Simulation summary

According to r2SCAN, TlF (Pm-3m) has a V/N of 18.9 Å^3/atom. Measurements on TlF (Pma2) find a volume of 20.52 Å³/atom (diffraction).

At the r2SCAN level, Ba3Y2Zr2Si16N28 (Cmm2) shows a V/N of 11.9 Å^3/atom.

At the r2SCAN level, Zn4HfTe6 (P-3m1) shows a V/N of 30.1 Å^3/atom.

At the HSE06 level, KBa3Sb2BO3 (P-6m2) shows a theoretical minimum direct band gap of 1.30 eV, a theoretical Eg (with SOC) of 1.11 eV, a mass per unit volume of 4.61 g/cm3 and an E_hull (compound itself excluded from the hull) of 53 meV atom⁻¹.